Simulation summary

Mg2CdO3 (P-3m1), +0.8% biaxial strain in the (10-10) plane by HSE06 -> computed lowest direct bandgap 3.526 eV
chalcopyrite CdGeAs2 (I-42d) by HSE06 -> computed lowest direct bandgap 0.429 eV; vs experimental value: band gap = 0.53 eV
zinc blende CdTe (F-43m), under biaxial strain of +2% in the (110) plane, other dimensions fixed by PBEsol -> computed lowest direct bandgap 0.474 eV; vs experimental value: unstrained CdTe (zincblende, F-43m): band gap = 1.56 eV (300 K)
AgRhSnS4 (Imma) by HSE06 -> computed lowest direct bandgap 1.915 eV
Ge2STe (Cm), (001)-plane biaxial strain: -0.5% by HSE06 -> computed lowest direct bandgap 1.069 eV, E(ε) − E(0) 0.211 meV/atom, average in-plane stress (tensile positive) -0.266 GPa
Sr3TaN3 (Cmcm), on the lattice of Ca3TaN3 by HSE06 -> computed lowest direct bandgap 2.033 eV
SrMg2TeO6 (R-3), at 10 gigapascals by mTASK -> computed lowest direct bandgap 6.156 eV
WO3 (Pbcm), -1.5% uniaxial deformation along [100] by HISS+SOC -> computed lowest direct bandgap 3.264 eV; vs experimental value: unstrained WO3 (P21/c): smallest direct gap = 3.5 eV (direct optical gap, photoelectrochemical)
Pb3SnTe4 (R-3m) by r2SCAN -> computed lowest direct bandgap 0.822 eV
NaAg3HfS4 (P-43m), +2.25% shear deformation between [001] and [110] by PBEsol -> computed lowest direct bandgap 1.718 eV
CdSe (P63/mmc) by HSE06 -> computed lowest direct bandgap 0.872 eV; vs experimental value: CdSe (α, P63mc): band gap = 1.74 eV (298 K)
MgGeN2 (R3m), (10-10)-plane biaxial strain: +2% by N12-SX -> computed lowest direct bandgap 1.493 eV; vs experimental value: MgGeN2 (Pna21): band gap = 4.28 eV (film, optical transmittance)
CsAlF4 (P4/mmm) by LDA -> computed lowest direct bandgap 7.574 eV
ilmenite CdSnO3 (R-3), uniaxially strained by +1.5% along [11-20], zero transverse strain by r2SCAN -> computed lowest direct bandgap 1.790 eV; vs experimental value: unstrained CdSnO3 (ilmenite, R-3): band gap = 3.07 eV
In2AlP2Sb (P3m1) by HSE06 (remark: doubtful) -> computed lowest direct bandgap 0.206 eV
Pb4SSe2Te (R3m) by HISS -> computed lowest direct bandgap 1.049 eV